Computed values

We ran MACE-MPA-0 (machine-learned potential) on AlB4N5 in Imm2, no. 44 and found that its average volume per atom is 6.8 Å³ per atom. When Cs3NaTe4 in Immm, no. 71 is calculated with MS2, the me* is 0.27 m₀. When InAl3SbAs3 in P3m1 (+2% biaxial strain in the (0001) plane) is calculated with TASK, the theoretical direct band gap is 1.487 eV. We ran r2SCAN meta-GGA on PdAuAl2 in P-3m1, no. 164 and found that its average volume per atom is 17.4 Å³ per atom. In the lab, unstrained CaMgC2O6 (dolomite, R-3) shows a static permittivity of 8. When dolomite CaMgC2O6 in R-3, no. 148 (+0.8% uniaxial deformation along [11-20]) is calculated with r2SCAN meta-GGA, the static k value is 7.5. We ran r2SCAN meta-GGA on GaAl3N2P2 in P3m1, no. 156 (+1.5% biaxial (11-20) strain at constant perpendicular cell length) and found that its mean nearest-neighbour distance is 2.079 Å, its shortest Al–X distance (X in the first shell) is 1.910 Å and its maximum first-shell Al–neighbour separation r_max is 2.382 Å. When CdAg3 in Pm-3m is calculated with DFT (PBEsol), the c44 is 49.28 GPa, the VRH Poisson's ratio is 0.366, the longitudinal acoustic velocity (polycrystalline average) is 3.784 km/s, the speed of sound (shear waves, polycrystal) is 1.738 km/s and the Debye characteristic temperature from elastic data is 225.2 K. We ran GAM on B2Al2P3Sb in Cm, no. 8 and found that its average volume per atom is 17.4 Å³ per atom. We ran r2SCAN meta-GGA on CaCuAs in P-6m2, no. 187 and found that its average DOS within approximately ±0.2 eV of the Fermi level is 0.235 states/eV per atom, its Fermi velocity averaged over the Fermi surface is 4.010 10⁵ m/s, its polycrystalline shear modulus in the Voigt-Reuss-Hill approximation is 43.52 GPa, its VRH-averaged elastic modulus E is 108.3 GPa, its c11 is 167.0 GPa and its c12 is 56.33 GPa. When TiTaSTe3 in P3m1, no. 156 is calculated with OFR2 (remark: doubtful: it includes the strain energy of another functional's geometry), the formation enthalpy is -0.72 eV per atom. We ran HSE06 hybrid DFT on GeSb6S10 in R-3m, no. 166 (P = 1.5 GPa) and found that its theoretical band gap is 0.61 eV. When Ba2La2ZnW2O12 (R-3) is measured, the band gap is 3.75 eV (powder, diffuse reflectance). We ran HSE06 hybrid DFT on Ba2La2ZnW2O12 in R-3, no. 148 and found that its theoretical direct band gap is 4.813 eV. We ran r²SCAN+D3(BJ) on C24F16N2 in P2_1/c, no. 14 and found that its average first-shell bond length around the F site is 1.329 Å. When Ga5AsSb4 in I-4, no. 82 (same cell size and shape as In5AsSb4) is calculated with r2SCAN meta-GGA, the c44 is 27.72 GPa, the VRH Poisson's ratio is 0.021, the longitudinal acoustic velocity (polycrystalline average) is 3.390 km/s, the speed of sound (shear waves, polycrystal) is 2.371 km/s and the Debye characteristic temperature from elastic data is 237.1 K. We ran DFT (PBEsol) on MgMnCoPt in P-42m (+1% biaxial strain in the (100) plane) and found that its average volume per atom is 13.4 Å³ per atom. We ran PET-MAD-S 1.6+D3(BJ) (machine-learned potential) on Bi2Sb2SeTe5 in Cm and found that its average volume per atom is 32.8 Å³ per atom. When Sr6AsP2At3 in C2/c, no. 15 is calculated with HSE06 hybrid DFT, the theoretical band gap is 2.32 eV. We ran rVV10 on VS2H in R3m (+2% uniaxial strain along [1-100]) (remark: doubtful) and found that its me* is 1.15 m₀. We ran r2SCAN meta-GGA on lithium aluminium oxide in P6_3/mmc, no. 194 (P = 8 GPa) and found that its harmonic mean of the directional hole effective masses is 1.239 m₀. Experimentally, WTe2 (1T') has a band gap of 0.06 eV (monolayer, film, epitaxial, approximate, spin-orbit gap, STS and ARPES). We ran r²SCAN+rVV10 on 2H-WTe2 in P63/mmc and found that its theoretical band gap is 0.97 eV. When ZrFeRh4 in F-43m, no. 216 is calculated with GAM, the magnetic moment is 0.77 Bohr magnetons per atom. We ran PET-OMAD-S (machine-learned potential) on In4SiS3 in P2/c, no. 13 and found that its incompressibility is 62 GPa. When Ti8Fe6IrRh in I4/mmm, no. 139 is calculated with OFR2, the theoretical band gap is 0.00 eV. We ran v2-sregTM on PtSi4 in Ccce, no. 68 (P = 2.5 GPa) and found that its average DOS within approximately ±0.2 eV of the Fermi level is 0.103 states/eV per atom.